DFT results

r2SCAN meta-GGA run on rhombohedral Lu2Rh3Ge (R-3m, rhombohedral) finished: mean atomic volume = 17.0 Å³ per atom
r2SCAN meta-GGA run on rhombohedral Pb2ZnTeO6 (R-3, rhombohedral) finished: mean atomic volume = 12.9 Å³ per atom
DFT (PBE) run on orthorhombic NbV6Sb (Pmm2, orthorhombic) finished: mean atomic volume = 15.0 Å³ per atom
r2SCAN meta-GGA run on B2 CaCd finished: mean atomic volume = 27.8 Å³ per atom
r2SCAN meta-GGA run on monoclinic Ca2MgGaN3 (Cm, monoclinic) finished: mean atomic volume = 14.2 Å³ per atom
r2SCAN+rVV10 run on CaO (P63/mmc) finished: mean atomic volume = 13.7 Å³ per atom; vs lab value: CaO (Fm-3m): volume 13.92 Å³/atom (298 K, diffraction)
DFT (PBEsol) run on Ti2Al7C (R-3m) finished: mean atomic volume = 15.4 Å³ per atom
r2SCAN meta-GGA run on monoclinic NaICl4 (C2/m, monoclinic) finished: mean atomic volume = 29.3 Å³ per atom
r2SCAN+rVV10 run on rhombohedral H3B3O3 (R3, rhombohedral) finished: mean atomic volume = 11.5 Å³ per atom
r2SCAN+rVV10 run on trigonal SrMg2As2 (P-3m1, trigonal) finished: mean atomic volume = 24.8 Å³ per atom
r2SCAN meta-GGA run on rhombohedral K2Na2BaSb2 (R-3m, rhombohedral) finished: mean atomic volume = 35.9 Å³ per atom
DFT (PBEsol) run on cubic Ti2RuIr (Fm-3m, cubic) finished: mean atomic volume = 14.3 Å³ per atom
r2SCAN+rVV10 run on rhombohedral Zn3TeO6 (R3, rhombohedral) finished: mean atomic volume = 10.6 Å³ per atom; vs lab value: Zn3TeO6 (C2/c): volume 11.32 Å³/atom (293 K, diffraction)
DFT (PBE) run on α″-Fe8N finished: mean atomic volume = 11.2 Å³ per atom
r2SCAN meta-GGA run on cubic AcH2 (Fm-3m, cubic) finished: mean atomic volume = 17.3 Å³ per atom
r2SCAN+rVV10 run on cubic RhSbSe (P213, cubic) finished: mean atomic volume = 19.9 Å³ per atom